Simulation summary

At the PBE level, rock-salt lead monotelluride (Fm-3m, #225) (+2.25% (001) biaxial strain, out-of-plane dimension fixed) shows an E_strain of 10.96 meV/atom and an average of the two in-plane principal stresses (tension taken as positive) of 2.144 GPa.

At the PBEsol level, delafossite silver indium oxide (R-3m, #166) (under biaxial strain of -0.5% in the (0001) plane) (remark: doubtful: the gap is so narrow that the bands may be inverted) shows a hole effective mass (harmonic mean over directions) of 0.835 m₀.

At the PET-OMAD-S (machine-learned potential) level, Rb2PtC2 (P-3m1, #164) shows a C44 of 5.13 GPa and a Poisson's ratio νH in the Hill approximation of 0.310.

According to HSE06@PBE, LiYS2 (R-3m) has a calculated band gap of 2.88 eV.

According to PBEsol, ScGaAlN3 (I4mm) (+1.5% shear strain between [110] and [001]) has an average distance from each atom to its closest neighbor of 2.029 Å, a d_min(Sc–first shell) of 2.157 Å and a longest center-to-vertex distance in the Sc coordination polyhedron of 2.192 Å.

According to PBE, HfTaNb2N4 (P4mm) has a formation energy per atom of -1.17 eV/atom.

According to PBEsol, NaLi3Br4 (Pm-3m, #221) has a GH of 16.47 GPa, an isotropic Young's modulus in the Voigt–Reuss–Hill (VRH) scheme of 40.94 GPa, a highest Γ-point phonon frequency of the simulation cell of 219.5 cm-1, a formation energy referenced to the Fm-3m phases of NaBr and LiBr of 27.43 meV/atom, a Poisson's ratio νH in the Hill approximation of 0.243 and a longitudinal wave velocity of the polycrystalline aggregate of 3.728 km/s.

At the PBEsol level, InGa3Sb4 (P-43m, #215) shows a formation energy per atom of -0.09 eV/atom.

According to r2SCAN, VMo3N4 (P-6m2, #187) has a frequency of the lowest Γ-point optical mode (negative values denote imaginary frequencies) of 115.9 cm-1.

According to PBE0, zinc-blende cadmium(II) telluride (F-43m, #216) has a calculated band gap of 2.14 eV. In the lab, it shows a band gap of 1.44 eV (β, 300 K).

At the PET-OMAD-S (machine-learned potential) level, HfGeO4 (I41md) shows a GH of 97.21 GPa, an isotropic Young's modulus in the Voigt–Reuss–Hill (VRH) scheme of 252.8 GPa, a highest Γ-point phonon frequency of the simulation cell of 819.5 cm-1, a formation energy referenced to the P42/mnm phases of GeO2 and HfO2 of 82.20 meV/atom, a Poisson's ratio νH in the Hill approximation of 0.300 and a longitudinal wave velocity of the polycrystalline aggregate of 6.533 km/s.

According to PET-OMat-S (machine-learned potential), wurtzite boron nitride (under biaxial strain of -1.6% in the (11-20) plane) has an average volume per atom of 5.8 Å3/atom. In experiments on unstrained BN (F-43m), the volume is 5.91 Å³/atom (diffraction).

At the LDA level, TiCuAl (I4mm, #107) shows a frequency of the lowest Γ-point optical mode (negative values denote imaginary frequencies) of 191.1 cm-1.

According to PBEsol, clausthalite (lead monoselenide) (under biaxial strain of +0.75% in the (001) plane) has an E_strain of 1.379 meV/atom and an average of the two in-plane principal stresses (tension taken as positive) of 1.054 GPa.

At the LDA level, RbO2 (rubidium hyperoxide) (I4/mmm, #139) (constrained to the BaO2 lattice) shows a C44 of -8.12 GPa.

At the PBEsol level, rock-salt NaCl (Fm-3m) (+1.6% uniaxial strain along [110]) (remark: without LO-TO splitting) shows a maximum zone-center phonon frequency (no LO-TO splitting) of 175 cm-1. Experimentally, NaCl (Fm-3m) has a highest zone-centre phonon of 164 cm⁻¹ (film, far-infrared transmission).